Calculated properties

alpha-Ce(SO<sub>4</sub>)<sub>2</sub>·4H<sub>2</sub>O | r2SCAN+rVV10 | vibrational Helmholtz free energy at 50 K: 163 meV/atom | vibrational Helmholtz free energy at 100 K: 162 meV/atom | vibrational Helmholtz free energy at 200 K: 154 meV/atom | vibrational Helmholtz free energy at 298 K: 142 meV/atom | vibrational Helmholtz free energy at 600 K: 78 meV/atom | vibrational Helmholtz free energy at 1000 K: -52 meV/atom
SrHfTe3 in C2/m | r2SCAN+rVV10 | Sr-projected ⟨ω<sub>ph</sub>⟩: 110 cm-1 | Hf-projected ⟨ω<sub>ph</sub>⟩: 94 cm-1 | Te-projected ⟨ω<sub>ph</sub>⟩: 102 cm-1
cation-ordered rock-salt lithium orthoniobate | r2SCAN | orientation-averaged linear expansion coefficient α(300 K): 19.4 ppm/K | α<sub>L</sub> (full QHA, 300 K): 22.0 ppm/K | thermodynamic Gruneisen parameter (300 K): 1.70 | thermal pressure coefficient γ<sub>V</sub> at 300 K: 5.7 MPa/K | relative volume increase due to zero-point motion: 1.60 % of volume | V(300 K): 9.49 Å3/atom; vs expt.: volume = 9.30 Å³/atom (295 K, diffraction)
CoF2 in Pa-3 | r2SCAN+U | average on-site harmonic force constant for cobalt: 187 N/m | average on-site harmonic force constant for fluorine: 117 N/m
Ca<sub>2</sub>Pt<sub>3</sub>CuSi<sub>4</sub> in P-4m2, #115 | r2SCAN | maximum phonon energy: 44 meV
dolomite-type SrMg(CO<sub>3</sub>)<sub>2</sub> | r2SCAN (remark: without LO-TO splitting) | maximum zone-center phonon frequency (no LO-TO splitting): 1453 cm-1
PbTi2O5 in Pmmn, electrons | HSE06 + spin-orbit coupling | Seebeck coefficient at 900 K and a carrier concentration of 1e+18 cm⁻³: -723 μV/K | Seebeck coefficient at 900 K and a carrier concentration of 1e+19 cm⁻³: -524 μV/K | Seebeck coefficient at 900 K and a carrier concentration of 1e+20 cm⁻³: -326 μV/K | Seebeck coefficient at 900 K and a carrier concentration of 1e+21 cm⁻³: -130 μV/K
MgHgSi2As4 in I-4, holes | HSE06 + spin-orbit coupling | Seebeck coefficient at 300 K and a carrier concentration of 1e+18 cm⁻³: 430 μV/K | Seebeck coefficient at 300 K and a carrier concentration of 1e+19 cm⁻³: 255 μV/K | Seebeck coefficient at 300 K and a carrier concentration of 1e+20 cm⁻³: 142 μV/K | Seebeck coefficient at 300 K and a carrier concentration of 1e+21 cm⁻³: 73 μV/K
TmPO4 in I41/amd, electrons | HSE06 | maximum power factor per unit relaxation time (PF/τ) at 300 K: 17 ×10¹⁰ W/(m K² s) | maximum power factor per unit relaxation time (PF/τ) at 600 K: 45 ×10¹⁰ W/(m K² s) | maximum power factor per unit relaxation time (PF/τ) at 900 K: 71 ×10¹⁰ W/(m K² s)
AlB2-type scandium diboride, at 300 K | r2SCAN | frequency at 50% cumulative lattice thermal conductivity: 154 cm-1 | frequency at 90% cumulative lattice thermal conductivity: 439 cm-1
Ba<sub>2</sub>Mg<sub>2</sub>P<sub>3</sub> in C2/m, #12 | r2SCAN+rVV10 | average on-site harmonic force constant for barium: 70 N/m | average on-site harmonic force constant for magnesium: 89 N/m | average on-site harmonic force constant for phosphorus: 102 N/m
ZnS in P3m1 | r2SCAN | wavenumber of the most intense infrared band: 274 cm-1 | integrated IR intensity (strongest peak): 339 km/mol | ΣI_IR: 532 km/mol | ω<sub>LO</sub>,max: 343 cm-1; vs expt.: ZnS (zincblende, F-43m): zone-centre LO phonon = 352 cm⁻¹ (298 K)
Mg<sub>2</sub>Al<sub>2</sub>Te<sub>2</sub>S<sub>3</sub> in P-3m1, #164, at 300 K | r2SCAN+rVV10 | lattice contribution to the thermal conductivity parallel to a: 5.2 W/(m K) | LTC along the b-axis: 5.2 W/(m K) | lattice thermal conductivity along [001]: 0.86 W/(m K)
InAlSb<sub>2</sub> in I-42d, #122, p-type carriers | HSE06 + spin-orbit coupling | Seebeck coefficient at 900 K and a carrier concentration of 1e+18 cm⁻³: 575 μV/K | Seebeck coefficient at 900 K and a carrier concentration of 1e+19 cm⁻³: 380 μV/K | Seebeck coefficient at 900 K and a carrier concentration of 1e+20 cm⁻³: 197 μV/K | Seebeck coefficient at 900 K and a carrier concentration of 1e+21 cm⁻³: 78 μV/K
Cu<sub>3</sub>NbSe<sub>2</sub>S<sub>2</sub> in Cmm2, #35 | r2SCAN | Fröhlich-model mass m* of valence-band holes: 0.78 m₀ | electron Fröhlich mass: 1.2 m₀
Hf<sub>3</sub>Ni<sub>20</sub>B<sub>6</sub> in Fm-3m, #225 | r2SCAN | average on-site harmonic force constant for hafnium: 200 N/m | average on-site harmonic force constant for nickel: 178 N/m | average on-site harmonic force constant for boron: 153 N/m
SrGeWO<sub>6</sub> in P312, #149, at 300 K | r2SCAN | lattice contribution to the thermal conductivity parallel to a: 4.7 W/(m K) | LTC along the b-axis: 4.7 W/(m K) | lattice thermal conductivity along [001]: 3.0 W/(m K)
Mg<sub>2</sub>InSbN<sub>4</sub> in Pmn2<sub>1</sub>, #31 | r2SCAN | rms atomic displacement of magnesium per Cartesian direction at 298 K: 0.074 angstrom | rms atomic displacement of indium per Cartesian direction at 298 K: 0.070 angstrom | rms atomic displacement of antimony per Cartesian direction at 298 K: 0.060 angstrom | rms atomic displacement of nitrogen per Cartesian direction at 298 K: 0.073 angstrom
Bi<sub>2</sub>MgTe<sub>4</sub> in R-3m, #166 | HSE06 + spin-orbit coupling | intrinsic σ/τ along the a axis at 300 K: 0.0022 ×10¹⁸ per Ω m s | intrinsic σ/τ along the a axis at 600 K: 0.15 ×10¹⁸ per Ω m s | intrinsic σ/τ along the a axis at 900 K: 0.79 ×10¹⁸ per Ω m s | σ<sub>cc</sub>/τ at zero doping and T = 300 K: 0.00051 ×10¹⁸ per Ω m s | σ<sub>cc</sub>/τ at zero doping and T = 600 K: 0.024 ×10¹⁸ per Ω m s | σ<sub>cc</sub>/τ at zero doping and T = 900 K: 0.11 ×10¹⁸ per Ω m s
Mg<sub>2</sub>CdZn<sub>2</sub>Se<sub>5</sub> in Imm2, #44, at 300 K | r2SCAN+rVV10 | median mean free path (MFP) of heat-conducting phonons: 100 nm | median group speed of heat-conducting phonon modes: 2.1 km/s | median relaxation time of heat-carrying phonons: 52 ps
TlCrMo<sub>2</sub>O<sub>8</sub> in Pnma, #62 | r2SCAN+U and HSE06 | ε(0): 10.3
RbSm<sub>3</sub>F<sub>10</sub> in Fm-3m, #225 | r2SCAN | electron–LO-phonon coupling constant α<sub>e</sub>: 5.62 | Fröhlich coupling constant α for holes: 16.2 | ⟨ħω_LO⟩: 45 meV
Mg<sub>3</sub>Sn<sub>2</sub>O<sub>7</sub> in Cmc2<sub>1</sub>, #36, conduction-band electrons | r2SCAN + spin-orbit coupling | Seebeck coefficient at 300 K and a carrier concentration of 1e+18 cm⁻³: -350 μV/K | Seebeck coefficient at 300 K and a carrier concentration of 1e+19 cm⁻³: -166 μV/K | Seebeck coefficient at 300 K and a carrier concentration of 1e+20 cm⁻³: -47 μV/K
Bi<sub>3</sub>GaS<sub>6</sub> in Cmc2<sub>1</sub>, #36 | r2SCAN and r2SCAN+rVV10 (remark: signs depend on the cell's orientation) | electro-optic coefficient r<sub>42</sub>: -10.1 pm/V | electro-optic coefficient r<sub>23</sub>: -6.19 pm/V | electro-optic coefficient r<sub>33</sub>: 4.99 pm/V | electro-optic coefficient r<sub>51</sub>: -4.95 pm/V | electro-optic coefficient r<sub>13</sub>: -4.05 pm/V